First-principles data

DFT-HSE06 predicts that La substituting for Y (La_{Y}) in orthorhombic perovskite yttrium orthoscandate (1 in 8) has a theoretical largest Eg near the Fermi energy of 6.232 eV and a theoretical electronic gap between occupied and empty levels of 6.232 eV. Measurements on YScO3 (amorphous) find a band gap of 6.0 eV (film). HSE06+D3(BJ) gives La substituting for Zr (next to 6 S) in Hf3Zr2S6Se4 [P3m1] (1 in 6) a theoretical largest Eg near the Fermi energy of 1.012 eV and a theoretical electronic gap between occupied and empty levels of 0.000 eV. DFT-HSE06 predicts that a neutral Cl vacancy in NaSnF2Cl [P21/m] (30-atom cell) has a theoretical largest Eg near the Fermi energy of 2.246 eV, a theoretical electronic gap between occupied and empty levels of 1.469 eV and a net spin magnetisation per cell of 1 Bohr magnetons. DFT-HSE06 predicts that triclinic In2GaAl3Sb6 [P1] has a theoretical largest Eg near the Fermi energy of 1.212 eV and a theoretical electronic gap between occupied and empty levels of 1.212 eV. SCAN0 gives trigonal Sn2As2Te5 [P-3m1] (remark: doubtful) a theoretical largest Eg near the Fermi energy of 0.793 eV and a theoretical electronic gap between occupied and empty levels of 0.793 eV. TASK gives monoclinic lead tetragermanate [C2] a theoretical largest Eg near the Fermi energy of 5.339 eV and a theoretical electronic gap between occupied and empty levels of 5.339 eV. DFT-HSE06 gives pyrite-type magnesium dioxide a theoretical largest Eg near the Fermi energy of 6.220 eV and a theoretical electronic gap between occupied and empty levels of 6.220 eV. As measured, MgO2 (Pa-3) has an optical gap of 4.41 eV (nanostructure, UV-Vis absorption). HSE06+D3(BJ) gives a neutral vacancy on the S sublattice (V_{S}) (site 4 of 5) in monoclinic SnPt4S10 [C2/m] (30-atom cell) a theoretical largest Eg near the Fermi energy of 0.934 eV and a theoretical electronic gap between occupied and empty levels of 0.934 eV. DFT-HSE06 gives Ge substituting for Ni (Ge_{Ni}) in ilmenite nickel titanium trioxide [R-3] (1 in 8) (remark: not the ground state) a theoretical largest Eg near the Fermi energy of 3.044 eV, a theoretical electronic gap between occupied and empty levels of 0.000 eV, a net spin magnetisation per cell of 12 Bohr magnetons and a largest atomic spin magnetic moment of 1.703 Bohr magnetons. HISS predicts that tetragonal AgPbSeF [P4/nmm] has a theoretical largest Eg near the Fermi energy of 2.241 eV and a theoretical electronic gap between occupied and empty levels of 2.241 eV. DFT-HSE06 predicts that Ru substituting for Cu (Ru_{Cu}) in tetragonal spinel GeCu2O4 (1 in 8) (remark: doubtful) has a theoretical largest Eg near the Fermi energy of 0.979 eV. RS-DDH gives orthorhombic La3NbO7 [Pnma] a theoretical largest Eg near the Fermi energy of 4.910 eV and a theoretical electronic gap between occupied and empty levels of 4.910 eV. In the lab, La3NbO7 (phase not stated) shows a band gap of 3.9 eV (powder).